Calculated properties

LDA predicts that tetragonal Ti₂RhAl (space group #123) (remark: doubtful: it includes the strain energy of another functional's geometry) has a formation energy of -0.53 eV per atom. SevenNet-0+D3(BJ) (machine-learned potential) gives KScHf2O6 (space group Amm2) a formation energy of -3.23 eV per atom. PBEsol predicts that tetragonal MnFe₃ (space group #123) (+2% (100) biaxial strain) has a lattice constant c of 5.735 Å, a density of 8.437 g/cm³, a mean distance to the nearest neighbour of 2.420 Å, a shortest distance from Mn to its first shell of neighbours of 2.417 Å, a longest distance from Mn to its first shell of neighbours of 2.417 Å and a strain normal to the (100) plane of -2.180 %. PBEsol predicts that trigonal Ni₅CuSn₆ (space group #164) has an elastic constant C33 of 182.1 GPa and an elastic constant C44 of 80.87 GPa. PET-OMat-S (machine-learned potential) predicts that orthorhombic MnFe₂CoNi₈ (space group #25) (uniaxially strained by +1.2% along [010]) has an energy relative to the unstrained cell of 0.812 meV/atom and a uniaxial stress, positive in tension of 1.965 GPa. r²SCAN gives cubic ScGe₂TaO₆ (space group #225) (4.5 GPa) a lattice constant a of 7.952 Å, a density of 6.171 g/cm³, a mean distance to the nearest neighbour of 2.131 Å, a shortest distance from O to its first shell of neighbours of 1.952 Å, a longest distance from O to its first shell of neighbours of 2.024 Å and a change in volume of -2.399 %. PBE gives orthorhombic Ga₃PAs₂ (space group #44) (-2.25% strain along the [001] axis, no transverse cell relaxation) a mean distance to the nearest neighbour of 2.403 Å, a shortest distance from As to its first shell of neighbours of 2.455 Å and a longest distance from As to its first shell of neighbours of 2.467 Å. optB88-vdW predicts that PtCu2Al (space group R3m) has a formation energy of -0.40 eV per atom. LDA (VWN) gives hexagonal ZrVN₂ (space group #187) (remark: doubtful) a mean Fermi velocity of 3.096 10⁵ m/s. PET-MAD-S 1.6+D3(BJ) (machine-learned potential) predicts that rhombohedral ordered In₀.₄Ga₀.₂Al₀.₄P (space group #160) (+1% equibiaxial strain in (101̄0), other strain components zero) has an energy relative to the unstrained cell of 2.532 meV/atom and a mean in-plane stress, positive in tension of 1.764 GPa. r²SCAN predicts that a two-dimensional (2D) nanosheet of cadmium dibromide (CdBr₂) has an electron affinity of 3.69 eV. PBE+D3(BJ) predicts that monoclinic KSbSe₂ (space group #13) has a theoretical smallest direct gap of 1.254 eV. PBE predicts that monoclinic ordered Hf₀.₇₅Zr₀.₂₅Se₂ (space group #12) (+2% equibiaxial strain in (100), other strain components zero) (remark: doubtful) has an electron effective mass of 0.52 electron masses. PBE+D4 predicts that willemite-II trisilicon tetranitride (space group #220) (remark: doubtful: it includes the strain energy of another functional's geometry) has an energy relative to the P31c structure of 65.35 meV/atom. LDA predicts that orthorhombic NbWO₅ (space group #38) (-2.4% (001) biaxial strain) has a density of states within about 0.2 eV of the Fermi level of 0.422 states/eV per atom. MACE-MPA-0 (machine-learned potential) gives hexagonal tantalum(III) nitride (TaN) (space group #189) a volume of 11.2 Å³ per atom. Experiment gives it a volume of 11.34 Å³/atom (diffraction).